Simulation summary

r2SCAN gives Mg2FeOsO6 (space group R3) a volume of 10.4 Å³ per atom.
r2SCAN predicts that Cs4CuO4 (space group P42/nmc) has a density of 5.08 g/cm³, an energy above competing phases of 87 meV/atom and a cohesive energy of 3.07 eV/atom.
r²SCAN+U gives Mn5O8 (space group R-3) a largest atomic moment of 3.36 μB, a magnetisation of 1.60 T and a lead of parallel spins over the best other order of 22 meV per magnetic atom. As measured, Mn5O8 (C2/m) has an ordered moment of 2.4 μB (for Mn, 9 K, neutron powder diffraction).
r2SCAN predicts that BaY2O4 (barium yttrium oxide) (space group Fd-3m, no. 227) has a volume of 17.6 Å³ per atom.
r2SCAN gives LaZnSn (space group P-6m2, no. 187) a volume of 26.4 Å³ per atom.
r2SCAN gives ThCoNi4 (space group Cmmm, no. 65) a volume of 13.8 Å³ per atom.
PBE predicts that Tb2NH3 (space group Pn-3m, no. 224) (remark: 4f moments left out) has a net moment of 0.00 μB per atom.
LDA gives ZrVFe4Sn2 (space group P4/mmm, no. 123) an energy of formation of -0.14 eV per atom.
the free ion's multiplets gives SmSbSe (space group P4/nmm, no. 129) a free f ion's effective moment at 300 K of 1.6 μB.
PBE predicts that La4N2Se3 (space group C2/m) has a volume of 27.1 Å³ per atom.
PBE predicts that YTiSb (space group I4/mmm, no. 139) has a volume of 23.5 Å³ per atom.
r2SCAN predicts that MgRh6P4 (space group P-6m2) has a shear modulus of 58 GPa and a Young's modulus of 160 GPa.
r²SCAN+rVV10 predicts that CsMnP (space group P4/nmm, no. 129) has a net moment of 0.00 μB per atom.
r2SCAN predicts that CsCu3CdF12 (space group R-3m, no. 166) has an energy of formation of -2.00 eV per atom.
r2SCAN gives CaCO2(BF4)F (space group C2221) a volume of 15.3 Å³ per atom.
r2SCAN predicts that NaCr3O8 (space group C2/m, no. 12) has a largest atomic moment of 2.24 μB, a magnetisation of 0.00 T and a lead of parallel spins over the best other order of -9.9 meV per magnetic atom.
r2SCAN gives Hf6Ga2CN (space group Fm-3m, no. 225) an energy of formation of -0.68 eV per atom.
HSE06 gives CsCaI2Cl (space group P4/mmm, no. 123) a theoretical band gap of 4.99 eV.
PBE predicts that ZrGeAs (space group P4/nmm, no. 129) has a density of 6.92 g/cm³, an energy above competing phases of 35 meV/atom, a cohesive energy of 5.04 eV/atom and a states at Fermi level of 0.34 per eV per atom.
optB86b-vdW predicts that LiSnN (space group P63mc, no. 186) has a volume of 15.5 Å³ per atom.
r2SCAN gives PaBeGa (space group P63/mmc, no. 194) a density of 9.51 g/cm³, an energy above competing phases of 23 meV/atom, a cohesive energy of 4.57 eV/atom and a states at Fermi level of 0.51 per eV per atom.
r²SCAN+rVV10 gives KCuMoS4 (space group I-4, no. 82) a density of 3.25 g/cm³, an energy above competing phases of 31 meV/atom and a cohesive energy of 4.16 eV/atom.
r2SCAN gives Be3OF4 (space group Amm2, no. 38) an electronic permittivity of 2.04, a lowest optical vibration at Γ of 110 cm⁻¹ and a highest vibration at Γ, with the longitudinal shift of 1024 cm⁻¹.
HSE06 predicts that SrTh2GeSe3 (space group Cc, no. 9) has a theoretical least direct gap of 0.77 eV.
r²SCAN+U gives VReF6 (space group R-3) a volume of 13.7 Å³ per atom.
r2SCAN gives Hf2W3Re (space group P63/mmc, no. 194) a net moment of 0.00 μB per atom.
r²SCAN+rVV10 gives BaSn2IF5 (space group Pmma) a density of 5.53 g/cm³, an energy above competing phases of -20 meV/atom and a cohesive energy of 4.45 eV/atom.
G0W0 with the Wannier-Mott model (from r²SCAN) predicts that cubic CsSnCl3 (space group Pm-3m) has an energy of the lowest direct exciton by G0W0 and the Bethe-Salpeter equation of 1.84 eV.
PBE gives Ba3Sb (space group Pm-3m) a density of 5.27 g/cm³, an energy above competing phases of 175 meV/atom, a cohesive energy of 2.59 eV/atom and a states at Fermi level of 1.02 per eV per atom.
HSE06 predicts that Rb6Ag2OS (space group Fm-3m, no. 225) has a theoretical band gap of 1.52 eV.
r²SCAN+D4 gives C3N2S6 (space group P1) a density of 2.07 g/cm³ and an energy above competing phases of 381 meV/atom.
r²SCAN with independent particles and r²SCAN's gap, where absorption reaches 1 per μm gives ZrS3 (space group P21/m) (gap: own, wavelength: 589, thickness: 500) (remark: 0.43 eV above the gap) a photon energy at which absorption reaches 1 per μm of 1.93 eV.